With DFT-PBEsol, we obtain for the (110) surface of ZrV2Ru3 in P4/mmm (4.2 Å film) a N(E) within ~0.2 eV of E$_{F}$ of 0.844 states/eV per atom.
Calculations on a neutral Pd-on-Mg antisite in MgPd2Cu in P4/mmm (32-atom cell, from the pure elements) with DFT-PBEsol yield a ΔE$_{f}$ of 1.63 eV.
Calculations on La$_{2}$Pd$_{5}$P$_{2}$ (lanthanum palladium phosphide) in #123 with optB88-vdW yield a N(E) within ~0.4 eV of E$_{F}$ of 0.310 states/eV per atom.
Calculations on the (010) KCNS surface in #57 (16.4 Å film) with DFT-PBEsol yield a conduction band minimum below the vacuum level of 1.90 eV.
Calculations on the W-Al compound WAl in #129 with DFT-PBEsol yield a volume of 15.2 A^3/atom.
With PBEsol0, we obtain for a Fe-on-In substitution in In$_{2}$BP$_{3}$ in #119 (1 in 10) (remark: doubtful) a computed largest E$_{g}$ near the Fermi energy of 1.234 eV, a computed gap between the highest occupied and lowest unoccupied levels of 1.234 eV and a M$_{tot}$ per cell of 1 μB.
With SevenNet-0 (machine-learned potential), we obtain for a P-on-S substitution (site 1 of 3) in HfSnS$_{3}$Te in #156 (1 in 12) (remark: doubtful: it includes the strain energy of another functional's geometry) an energy of substitution of 1.73 eV.
With DFT-r2SCAN, we obtain for a (100)-oriented surface of Cs$_{2}$Tl$_{3}$Cl$_{5}$ (cesium thallium chloride) in #12 (13.3 Å film) an IP of 5.42 eV.
Calculations on an atomically thin sheet of MnSeTe in #156 (2 layers) with DFT (LDA) yield a N(E) within ~0.2 eV of E$_{F}$ of 0.673 states/eV per atom, a spin polarisation near the Fermi level of -43.77 %, a highest spin magnetic moment among all atomic sites of 2.451 μB, an E$_{MAE}$ (easy axis > 0) of 0.054 meV per atom, a MCA energy per film area (positive: easy axis, negative: easy plane) of 0.505 mJ/m² and a M$_{orb}$ for the most magnetic atomic species of 0.049 μB.
Calculations on Cs$_{2}$TaI$_{6}$ (cesium tantalum iodide) in #225 with DFT-PBEsol yield a N(E) within ~0.2 eV of E$_{F}$ of 0.914 states/eV per atom, a shear modulus (VRH average) of 6.63 GPa, a Young's modulus (Voigt–Reuss–Hill average) of 16.80 GPa, a second-order elastic constant C$_{11}$ of 17.86 GPa, a second-order elastic constant C$_{12}$ of 9.08 GPa and a second-order elastic constant C$_{44}$ of 8.75 GPa.
Calculations on neutral O in an interstitial position in LiAcSbH in #156 (32-atom cell, from the pure elements) with SOGGA11 (remark: doubtful: it includes the strain energy of another functional's geometry) yield a ΔE$_{f}$ of -2.40 eV.
With BEEF-vdW, we obtain for the (100) Zn$_{2}$SnGeAs$_{4}$ surface in #82 (5.7 Å film) an IP of 5.02 eV.
Calculations on a (010)-oriented surface of W-Mo-Co compound W$_{2}$Mo$_{2}$Co in #8 (6.3 Å film) with DFT-r2SCAN yield an average nearest-neighbor distance of 2.526 Å, a film thickness (nucleus to nucleus) of 4.453 Å and a shortest nearest-neighbor distance of 2.506 Å.
Calculations on a (110)-oriented surface of Zn$_{2}$ZrF$_{8}$ (zinc zirconium fluoride) in #12 (11.2 Å film) with DFT-HSE06 yield an average nearest-neighbor distance of 1.938 Å, a film thickness (nucleus to nucleus) of 10.67 Å and a shortest nearest-neighbor distance of 1.814 Å.
With DFT-PBEsol, we obtain for a neutral Si-on-Ge antisite (site 1 of 3) in Ge3Si6C in Imm2 (50-atom cell) a N(E) within ~0.4 eV of E$_{F}$ of 0.096 states/eV per atom.
Calculations on As substituting for Sn (9-fold site) in Ca2NiSn2 in C2/m (1 in 12) with DFT-r2SCAN yield a lattice parameter a of 11.06 Å, a lattice parameter b of 4.527 Å, a c lattice constant of 10.92 Å, a mean dopant–nearest-neighbour distance of 2.458 Å and a ΔV$_{atom}$/V$_{atom}$ of -1.697 %.
With DFT-HSE06, we obtain for a neutral Ni-on-Zn antisite (next to 4 Fe and 8 Zn) in FeNiZn2 in P4mm (32-atom cell) a N(E) within ~0.4 eV of E$_{F}$ of 0.297 states/eV per atom, a spin polarisation near the Fermi level of -34.92 %, a M$_{tot}$ per cell of 28.02 μB and a highest spin magnetic moment among all atomic sites of 3.187 μB.
With DFT-PBEsol, we obtain for the Au-Sn compound AuSn in #123 a volume of 21.2 A^3/atom. As measured, AuSn (P63/mmc) has a volume of 22.35 Å³/atom (diffraction).
With DFT-PBEsol, we obtain for a Cd-on-Ti substitution in Sn$_{2}$TiO$_{4}$ (tin titanium oxide) in #135 (1 in 4) a lattice parameter a of 8.339 Å, a c lattice constant of 6.130 Å, a mean dopant-site bond length (CN = 6) of 2.249 Å and a ΔV$_{atom}$/V$_{atom}$ of 0.289 %.
With DFT-r2SCAN, we obtain for an atomically thin sheet of SrCdAsI in #166 (2 layers) an IP of 5.70 eV.
Calculations on the neutral Si vacancy in Ge$_{11}$Si in #146 (48-atom cell, Si-rich) with AM05 (remark: doubtful: it includes the strain energy of another functional's geometry) yield a ΔE$_{f}$ of 2.01 eV.
Calculations on Ga substituting for In (site 6 of 7) in In7P2As2Sb3 in R3m (3.57% Ga) with HISS yield a computed gap between the highest occupied and lowest unoccupied levels of 0.179 eV.
With DFT-PBEsol, we obtain for an As-on-Co substitution in γ′-TiCo$_{3}$ (1 in 24) (remark: doubtful: the cells may be in different spin or electronic states, so their differences needn't come from the stated change) a mean dopant-site bond length (CN = 12) of 2.546 Å and a ΔV$_{atom}$/V$_{atom}$ of -0.748 %.
Calculations on a Cu-on-Mg substitution (next to 4 Se) in Mg$_{2}$Zn$_{3}$SSe$_{4}$ in #44 (1 in 10) with DFT-r2SCAN yield a computed largest E$_{g}$ near the Fermi energy of 1.916 eV and a computed gap between the highest occupied and lowest unoccupied levels of 0.208 eV.